DFT results

## Ga2OSe2 [P-3m1, #164]
r²SCAN+rVV10 results
theoretical density: 4.68 g cm⁻³
energy relative to competing phases: 125 meV/atom
crystal binding energy relative to isolated atoms: 3.89 eV/atom

## NaAgSb2O6 [R3, #146]
r²SCAN+rVV10 results
total magnetic moment per atom: 0.00 μB/atom

## BaH2TeO2F4 [Pmn21, #31]
DFT (r2SCAN) results
low-frequency dielectric constant: 10.4

## TmTl7 [Fm-3m, #225]
DFT (PBEsol) results
thermal pressure coefficient at 300 K (PBEsol): 3.51 MPa/K
adiabatic compression heating coefficient at 300 K calculated with PBEsol: 14.4 K/GPa

## CsZn4As3 [P-43m, #215]
DFT (r2SCAN) results
theoretical bandgap: 0.00 eV

## NaSb [P4/mmm, #123], wavelength: 288, thickness: 10
DFT (r2SCAN) results
plasma energy (minimum over polarisation directions): 2.87 eV
middle principal plasma frequency normalised by the highest: 1
photon-energy span of the optically clear window above the lowest-lying plasmon mode: 0.28 eV
reflectance at 288 nm: 45 %
−ε1/ε2 at 288 nm: 0.00
lightness L*: 87

## HgSeO2F [P21/c, #14]
r²SCAN+rVV10 results
theoretical density: 6.25 g cm⁻³
energy relative to competing phases: 22 meV/atom
crystal binding energy relative to isolated atoms: 2.99 eV/atom

## Zr2SnO5 [P21/c, #14]
r²SCAN with independent particles and HSE06's gap, where absorption reaches 1 per μm results
remark: by direct transitions alone, 0.20 eV above the indirect gap
photon energy at which the absorption coefficient reaches 1 μm⁻¹: 3.40 eV

## Y3Pd2Si3 [Cmcm, #63]
DFT (r2SCAN) results
formation energy from the elements: -1.01 eV/atom

## GeS4 [I41/amd, #141]
r²SCAN+rVV10 results
average volume per atom: 26.7 Å3/atom

## CsRb2LuF6 [P42/n, #86]
DFT (r2SCAN) results
theoretical density: 4.64 g cm⁻³
crystal binding energy relative to isolated atoms: 4.73 eV/atom

## BaSnGeH [P4/nmm, #129]
r²SCAN+rVV10 results
hyperbolic bandwidth: 0.58 eV
metric chroma (C*): 7
lightness L*: 71
CIE a*: -4
b* color value (+ yellow, − blue): -5
plasma energy (minimum over polarisation directions): 1.43 eV

## Li3Ga [P63/mmc, #194]
DFT (r2SCAN) results
total magnetic moment per atom: 0.00 μB/atom

## Li4GaGe3 [P4/mmm]
DFT (PBEsol) results
logarithmic average phonon frequency ω_log: 16.0 meV
intrinsic London penetration depth: 30 nm
coherence length ξ of the defect-free superconductor: 314 nm
relative width of the superconducting gap distribution on the Fermi surface: 43 %
λ × mean-squared phonon energy: 255 meV²

## WOF2 [C2/m, #12]
r²SCAN+rVV10 results
average volume per atom: 12.2 Å3/atom

## BaAlSi [P-6m2]
rev-vdW-DF2 results
theoretical density: 3.89 g cm⁻³
DOS at the Fermi level: 0.54 per eV per atom

## YAg3Al2 [P6/mmm]
DFT (r2SCAN) results
ω_max(Γ) without LO-TO splitting: 304 cm-1
minimum optical vibrational frequency: 44 cm-1
vibrational frequency of yttrium moving in phase with its own copies: 104 cm-1

## NbCrSi [P-62m]
DFT (PBE) results
current spin polarization P (majority minus minority): 0.0 %

## RbTlSb2Te4 [R-3m, #166]
hybrid DFT (HSE06) results
total magnetic moment per atom: 0.00 μB/atom

## K3Ag3Bi2 [R-3m]
r²SCAN+rVV10 results
theoretical density: 5.75 g cm⁻³
energy relative to competing phases: 6 meV/atom
crystal binding energy relative to isolated atoms: 2.48 eV/atom

## NaLi(BF4)2 [Pmma, #51]
DFT (r2SCAN) results
total magnetic moment per atom: 0.00 μB/atom

## TeO2 [Pmc21, #26]
DFT (r2SCAN) results
ε_inf: 4.79
observed: TeO2 (alpha, tetragonal paratellurite, P41212): electronic permittivity = 5.38 (single crystal, along c, 300 K, FT-IR reflectance)

## Sr19V12O49 [P3, #143], element: O
DFT (r2SCAN) results
average O 1s screening shift: 1.54 eV

## Pt2Si [I4/mmm, #139]
r²SCAN+rVV10 results
average volume per atom: 15.3 Å3/atom
observed: volume = 15.49 Å³/atom (diffraction)